Formula, Space group, Case, Method, Remark, Result, experiment
monoclinic Ti4MoWC4, No. 6, -1.5% isotropic strain within the (001) plane, PBEsol, without LO-TO splitting, highest-frequency Γ mode without LO–TO splitting 729 cm⁻¹, -
Ca2NH, R3m, -, SOGGA, -, V/N 16 Å³ per atom, "Ca2NH (Fd-3m): volume = 16.28 Å³/atom (293 K, diffraction)"
orthorhombic TaPt5, No. 65, at a pressure of 8 GPa, rVV10, -, density of electronic states g(E) within roughly 0.2 eV on either side of the Fermi level 0.731 states/eV per atom, -
monoclinic Ru3Zn2Si, No. 10, -, PBEsol, -, V/N 13 Å³ per atom, -
orthorhombic MgSc2Ti, No. 65, -, PET-MAD-S 1.6 (machine-learned potential), -, V/N 22 Å³ per atom, -
hexagonal PtCd5, No. 187, -, PBEsol, doubtful, electron-phonon mass enhancement parameter λ 0.578, -
monoclinic AcY2Tl3Te6, No. 12, -, r2SCAN, -, formation energy -1.3 eV atom⁻¹, -
orthorhombic Ca2CdCuGa6, No. 21, -, HISS, -, density of electronic states g(E) within roughly 0.4 eV on either side of the Fermi level 0.202 states/eV per atom; Γ-point frequency of the computational cell's topmost phonon branch 250.9 cm⁻¹, -
monoclinic AgTlSe2O8, No. 12, -, r2SCAN, -, density ρ 5.496 g/cc; mean NN distance 1.753 angstrom; unit-cell parameter a 8.454 angstrom; unit-cell parameter b 5.692 angstrom; cell length c 7.513 angstrom; cell angle beta (conventional cell) 90.85 deg, -
wurtzite indium monoarsenide, No. 186, "ε = +1.6% along [0001], all other strain components zero", r2SCAN, -, elastic strain energy 2.546 meV per atom; uniaxial normal stress (compression negative) 1.735 GPa, -
Si2Ge3C, Imm2, +0.75% shear strain between [010] and [100], PBEsol, -, density of electronic states g(E) within roughly 0.2 eV on either side of the Fermi level 0.050 states/eV per atom; elastic strain energy 0.154 meV per atom; σ_shear 0.370 GPa, -
rhombohedral Sr2AuP, No. 166, -, rMS-RPBEl, -, V/N 33 Å³ per atom, -
cubic barium silicide (BaSi2), No. 212, -, PBEsol+D3(BJ)-ATM+SOC, -, minimum optical phonon frequency ω_min at the Γ point (imaginary modes negative) 58.07 cm⁻¹, -
hexagonal ZrGa2, No. 191, -, LDA, doubtful, mean Fermi velocity ⟨vF⟩ 4.798 10⁵ m/s, -
orthorhombic LuAuOS, No. 67, -, LDA, -, V/N 16 Å³ per atom, -
tetragonal PbGe2Si5, No. 121, -, HSE06, -, density ρ 4.503 g/cc; mean NN distance 2.405 angstrom; unit-cell parameter a 5.672 angstrom; cell length c 11.30 angstrom; avg. NN distance at the Pb site (4 neighbors) 2.616 angstrom, -